Simulation summary

[DFT (PBEsol)] trigonal indium aluminum phosphide (In2AlP3) (P3m1, No. 156): volume = 24 Å³ per atom
[PET-OMat-S (machine-learned potential)] tetragonal calcium tantalum oxide (CaTa2O6) (P4_2/mnm, No. 136): volume = 13 Å³ per atom [expt.: CaTa2O6 (Pnma): volume = 12.41 Å³/atom (diffraction)]
[DFT (r2SCAN)] tetragonal titanium niobium oxide (TiNbO4) (I-4m2, No. 119), under uniaxial strain of +0.8% in the [110] direction: volume = 12 Å³ per atom
[revPBE] tetragonal tin aluminum tantalum oxide (Sn2AlTaO6) (P4/mmm, No. 123): volume = 12 Å³ per atom
[DFT (PBE)] hexagonal rubidium vanadium fluoride (RbVF3) (P6_3/mmc, No. 194): volume = 18 Å³ per atom [expt.: RbVF3 (Pm-3m): volume = 14.63 Å³/atom (diffraction)]
[DFT-LDA] InGaSbAs (R3m): volume = 28 Å³ per atom
[MACE-MPA-0 (machine-learned potential)] tetragonal HfSiO4 (P-4m2, No. 115), pressure: 5 GPa: volume = 10 Å³ per atom [expt.: HfSiO4 (I41/amd) at ambient pressure: volume = 10.73 Å³/atom (diffraction)]
[PET-OMAD-S+D3(BJ) (machine-learned potential)] Ca3Zn6As3BiP2 (P31m): volume = 20 Å³ per atom